tetragonal LaCuOTe (lanthanum copper oxytelluride) (P4/nmm, no. 129) | r²SCAN | lattice constant a 4.176 Å | lattice constant c 9.377 Å | density 7.029 g/cm³ | mean distance to the nearest neighbour 2.524 Å [experiment: a = 4.181, c = 9.344 Å]
tetragonal As2FeMn2O9 (I4cm, no. 108) | PBE+U | lattice constant a 9.393 Å | lattice constant c 9.977 Å
monoclinic AlN2Sc (C2/m, no. 12) | PBE | lattice constant a 13.49 Å | lattice constant b 3.033 Å | lattice constant c 6.049 Å | density 4.130 g/cm³ | mean distance to the nearest neighbour 2.096 Å | β of the conventional cell 103.0 °
tetragonal Ho2Mn4Si7Ti2 (I4/mmm, no. 139) | PBE | lattice constant a 13.13 Å | lattice constant c 5.151 Å
rhombohedral CrO3Ti (R3c, no. 161) | PBE | lattice constant a 5.012 Å | lattice constant c 13.92 Å | density 4.863 g/cm³ | mean distance to the nearest neighbour 1.986 Å
Nb2O5 (Pbam), -0.5% uniaxial strain along [010] | r²SCAN | lattice constant a 5.527 Å | lattice constant c 3.547 Å | density 3.660 g/cm³ | mean distance to the nearest neighbour 1.847 Å | shortest distance from Nb to its first shell of neighbours 1.793 Å | longest distance from Nb to its first shell of neighbours 2.093 Å [experiment: unstrained Nb2O5 (phase not stated): density 4.47 g/cm³]
demicheleite-(Cl) (bismuth thiochloride) (Pnma, no. 62), +3% [001] uniaxial strain | PBE+D3(BJ) | lattice constant a 7.656 Å | lattice constant b 3.971 Å | lattice constant c 10.07 Å | density 5.997 g/cm³ | mean distance to the nearest neighbour 2.733 Å | shortest distance from S to its first shell of neighbours 2.637 Å [experiment: BiSCl (Pnma): a = 7.751, b = 3.995, c = 9.992 Å (diffraction, on the paper's own axes); unstrained BiSCl (Pnma): density 6.04 g/cm³ (298 K, X-ray)]
hexagonal N2VW (P63/mmc, no. 194), +2.4% [11-20] uniaxial strain | PBE | lattice constant a 2.805 Å | lattice constant c 11.10 Å | density 11.38 g/cm³ | mean distance to the nearest neighbour 2.102 Å | shortest distance from N to its first shell of neighbours 2.071 Å | longest distance from N to its first shell of neighbours 2.201 Å
monoclinic Mn2P2O7 (manganous pyrophosphate) (P21/c, no. 14), -0.8% equibiaxial strain in (001) | LDA (remark: not the ground state) | lattice constant a 4.468 Å | lattice constant b 10.03 Å | lattice constant c 5.351 Å | density 3.960 g/cm³ | mean distance to the nearest neighbour 1.626 Å | shortest distance from Mn to its first shell of neighbours 2.053 Å [experiment: unstrained Mn2P2O7 (monoclinic, C2/m): density 3.71 g/cm³ (298 K)]
Sn3PtSe8 (P-3m1), +2% biaxial strain in the (0001) plane | rev-vdW-DF2 | lattice constant a 3.924 Å | lattice constant c 22.42 Å | density 6.570 g/cm³ | mean distance to the nearest neighbour 2.717 Å | shortest distance from Se to its first shell of neighbours 2.572 Å | longest distance from Se to its first shell of neighbours 2.771 Å
MnFePtNi (Pmmm), +3% biaxial strain in the (010) plane | PBEsol (remark: not the ground state) | lattice constant a 3.729 Å | lattice constant b 3.501 Å | lattice constant c 3.786 Å | density 12.25 g/cm³ | mean distance to the nearest neighbour 2.557 Å | shortest distance from Pt to its first shell of neighbours 2.557 Å
orthorhombic SrHfO3 (strontium hafnium oxide) (Imma, no. 74), +0.5% [100] uniaxial strain | PBEsol | lattice constant a 5.785 Å | lattice constant b 8.083 Å | lattice constant c 5.767 Å | density 7.738 g/cm³ | mean distance to the nearest neighbour 2.154 Å | shortest distance from Sr to its first shell of neighbours 2.495 Å [experiment: unstrained SrHfO3 (perovskite): density 7.74 g/cm³ (from unit-cell volume)]